First-principles data

Crystal; Symmetry; System; Method; Remark; Result; experiment
Li2GeTeO6; R3; -; DFT (PBE); -; "a-axis length 5.061 angstrom; c lattice constant 13.24 angstrom; density ρ 5.259 g cm⁻³; mean nearest-neighbour (NN) spacing 1.928 angstrom; d_min(Ge–first shell) 1.893 angstrom; d_max from Ge to its first coordination shell 1.973 angstrom"; a = 4.996, c = 14.335 Å (single crystal, 273 K, single-crystal X-ray diffraction)
WMo2; C2/m; (001) biaxial strain, ε = +2%; DFT (PBEsol); -; "d_max from W to its first coordination shell 2.776 angstrom; strain perpendicular to the (001) plane -1.685 %"; -
Co2NiCu2; P3m1; -1.5% uniaxial strain along [0001]; DFT (PBEsol); -; "density of states within about 0.2 eV of the Fermi energy 0.835 states/eV per atom; spin polarization P close to the Fermi level -59.64 %; largest atomic spin magnetic moment 1.605 μB; E_strained − E_unstrained 2.402 meV per atom; σ (uniaxial, tension positive) -4.889 GPa"; -
ScY2N3; P-3m1; -; MACE-MPA-0 (machine-learned potential); -; bulk elastic modulus 174 GPa; -
sederholmite (NiSe); -; -; DFT (PBEsol); -; "resistivity–mean free path product in the basal plane 10.88 10⁻¹⁶ Ω m²; ρλ product along [001] 5.815 10⁻¹⁶ Ω m²"; -
TaV2MoSe6; R3; +2.25% (0001) biaxial strain, out-of-plane dimension fixed; DFT (PBE); doubtful; "mean nearest-neighbour (NN) spacing 2.572 angstrom; d_min(V–first shell) 2.576 angstrom; d_max from V to its first coordination shell 2.911 angstrom"; -
Mg4SSe2Te; P3m1; -; HSE03; -; calculated smallest valence-to-conduction band gap at the same k-point 2.327 eV; -
MnFeTi2O6; R3; -; DFT (PBEsol); -; "density of states within about 0.2 eV of the Fermi energy 0.407 states/eV per atom; spin polarization P close to the Fermi level 94.50 %; largest atomic spin magnetic moment 3.538 μB"; -
Al3P2As; Cc; -; DFT (PBE); -; formation energy per atom -0.58 eV per atom; -
cubic CaZrO3; -; external pressure of 2.5 GPa; PET-OMat-S (machine-learned potential); -; V/N 13.9 Å³/atom; CaZrO3 (Pm-3m) at ambient pressure: volume 12.99 Å³/atom (diffraction)
SnMoSTe3; P3m1; -; rev-vdW-DF2; -; "density ρ 6.636 g cm⁻³; mean nearest-neighbour (NN) spacing 2.795 angstrom; a-axis length 3.561 angstrom; c lattice constant 14.35 angstrom; average of the 3 shortest interatomic distances from the Sn site 2.588 angstrom"; -
SrHgCl3; R3c; -; DFT (PBEsol); -; "density ρ 4.340 g cm⁻³; mean nearest-neighbour (NN) spacing 2.865 angstrom; a-axis length 7.175 angstrom; c lattice constant 20.32 angstrom; average of the 4 shortest interatomic distances from the Cl site 2.911 angstrom"; -
cubic perovskite LaFeO3; -; -; DFT (PBE); -; "density ρ 6.961 g cm⁻³; mean nearest-neighbour (NN) spacing 2.095 angstrom; a-axis length 3.869 angstrom; average of the 6 shortest interatomic distances from the Fe site 1.934 angstrom"; LaFeO3 (orthorhombic, Pnma): density 6.63 g/cm³
CoBr2; -; 2D form; PBE+U; -; largest atomic spin magnetic moment 2.642 μB; -
Al2O3; R3m; -2.4% uniaxial deformation along [0001]; PET-MAD-S 1.6+D3(BJ) (machine-learned potential); -; "E_strained − E_unstrained 6.553 meV per atom; σ (uniaxial, tension positive) -9.889 GPa"; -
BaMoP2O8; C2/m; +1.6% (001) biaxial strain, out-of-plane dimension fixed; DFT (PBEsol); doubtful: differences from other cells or methods may come from unequal k-meshes, smearings or other settings; largest atomic spin magnetic moment 1.664 μB; BaMoP2O8 (C2/m): ordered moment 1.42 μB (for Mo, with a calculated covalent form factor, at 1.5 K, by neutron diffraction, on a powder)